We ran MACE-MPA-0 (machine-learned potential) on MgHgZnTe3 (P3m1) (-1.5% biaxial strain in the (0001) plane) and found that its V/N is 33.1 Å³ per atom.
We ran PBE on BiNiO3 (R3c) and found that its elastic tensor component C44 is 60.54 GPa, its maximum site-projected spin moment is 0.647 μ_B, its Voigt-Reuss-Hill Poisson ratio ν_VRH is 0.305, its speed of sound (longitudinal, polycrystalline) is 4.700 km/s, its speed of sound (shear waves, polycrystal) is 2.491 km/s and its Debye characteristic temperature from elastic data is 364.4 K. Experiment gives BiNiO3 (P-1) an ordered moment of 1.76 μB (for Ni, 5 K, neutron powder diffraction).
When Ir2Cu (Fm-3m) (at 20 GPa) is calculated with PBEsol, the electronic DOS in a window of about ±0.2 eV centered on the Fermi energy is 1.329 states/eV per atom and the average band velocity magnitude at EF is 3.804 10⁵ m/s.
When Au₆GaSb (Pmm2, orthorhombic) is calculated with PET-OMAD-S (machine-learned potential) (remark: doubtful: it relaxed to a cell whose proportions differ from the given one's by over 8%), the formation enthalpy is -0.02 eV/atom.
We ran PBE on K₂CuAs (Cmcm, orthorhombic) (under 3 GPa pressure) and found that its V/N is 25.8 Å³ per atom.
When YHg (Pm-3m) (-1% biaxial strain in the (001) plane) is calculated with LDA (VWN), the electronic DOS in a window of about ±0.2 eV centered on the Fermi energy is 1.202 states/eV per atom and the average band velocity magnitude at EF is 3.117 10⁵ m/s.
We ran WC on HfNbB4 (P6/mmm) and found that its electronic DOS in a window of about ±0.2 eV centered on the Fermi energy is 0.226 states/eV per atom.
We ran PBEsol on InGa₃Al₂N₆ (Cm, monoclinic) (biaxial ε∥ = +2%, (001) plane) and found that its me* is 0.19 m₀.
We ran r²SCAN on Ti₂CoNiSi₂ (P2₁/m, monoclinic) and found that its formation enthalpy is -0.82 eV/atom.
When La₂ScAlO₆ (P4/mmm, tetragonal) is calculated with r²SCAN, the a-axis length is 3.946 Å, the c lattice constant is 7.758 Å, the mass density is 6.126 g/cm3 and the average nearest-neighbor distance ⟨dNN⟩ is 2.075 Å.
When ordered Cd₀.₅Hg₀.₅Te (P3m1, trigonal) (-2% [11-20] uniaxial strain) is calculated with mBJ, the calculated smallest valence-to-conduction band gap at the same k-point is 0.566 eV.
When MgZn6O7 (R3m) is calculated with SevenNet-0+D3(BJ) (machine-learned potential), the elastic tensor component C44 is 31.21 GPa.
When hcp Cd is calculated with r2SCAN+D3(BJ), the V/N is 21.2 Å³ per atom. Experiment gives Cd (P63/mmc) a volume of 21.59 Å³/atom (diffraction).
We ran GLLB-SC on SnSi₃CGe₃ (Cm, monoclinic) (biaxial ε∥ = -2.25%, (001) plane) (remark: doubtful) and found that its me* is 0.33 m₀.
We ran PBE on InFe₂GaO₆ (P-3m1, trigonal) and found that its formation enthalpy is -1.36 eV/atom.
When cubic CaVO3 (Pm-3m) (at 2.5 GPa) is calculated with BLYP, the electronic DOS in a window of about ±0.2 eV centered on the Fermi energy is 0.338 states/eV per atom, the spin polarization around the Fermi energy is 14.76 % and the maximum site-projected spin moment is 0.320 μ_B.